Computed values

Nb2B3 (010) [Cmcm] was studied in DFT (r2SCAN), where its work function equals 4.02 eV.
Within Boltzmann equation in the hybrid HSE06+D3, chalcopyrite copper gallium ditelluride (temperature: 300) is found to have a mean lattice thermal conductivity at 300 K by the Boltzmann equation in HSE06 of 13.93 W/(m K), a lattice thermal conductivity in its worst direction at 300 K by the Boltzmann equation in HSE06 of 13.62 W/(m K), a ratio of the best direction's lattice thermal conductivity to the worst's at 300 K by the Boltzmann equation in HSE06 of 1.07, a mean width of the phonons, as a share of their frequency, at 300 K by the Boltzmann equation in HSE06 of 1.04 % and a share of the lattice thermal conductivity that is tunnelling between modes at 300 K by the Boltzmann equation in HSE06 of 1.01 %. Experiment gives CuGaTe2 (I-42d) a thermal conductivity of 5.5 W/(m K) (polycrystal, 97% dense, 300 K, absolute steady-state method).
Ba2AuIn5 [Amm2] was studied in DFT (r2SCAN), where its net magnetic moment equals 0.00 μB per atom.
Within r2SCAN+rVV10, CoSbTe [P2/m] is found to have a volume of 20.7 Å³ per atom.
The (213) surface of Cu3AsTe4 [I-42m] was studied in DFT (r2SCAN), where its surface energy equals 0.34 J/m².
Nb2Co3Si [P6_3/mmc] was studied in DFT (r2SCAN), where its volume equals 12.6 Å³ per atom.
Sr4Fe3O10 [I4/mmm] was studied in r2SCAN+U (remark: the magnetic order is undecided), where its largest atomic moment equals 3.56 μB, its magnetisation equals 0.68 T, its size of the spin polarisation at Fermi level equals 100 % and its lead of parallel spins over the best other order equals 1 meV per magnetic atom.
Pm3Er [P6_3/mmc] was studied in DFT (PBEsol), where its density equals 7.86 g/cm³, its energy above competing phases equals 27 meV/atom and its states at Fermi level equals 1.68 per eV per atom.
Within DFT (r2SCAN), Heusler Ni2MnSb (211) is found to have a work function of 4.37 eV.
Within DD-r2SCANH with spin-orbit coupling, strontium scandate [Fd-3m] is found to have an excess of the least direct gap over the band gap by DD-r2SCANH of 0.41 eV.
Within HSEsol, MgZn3S4 [P-43m] is found to have a net magnetic moment of 0.00 μB per atom.
Y3BiSe2 [P-3m1] was studied in DFT (r2SCAN), where its phonon-limited resistivity at 300 K along the best direction equals 50.29 μΩ cm.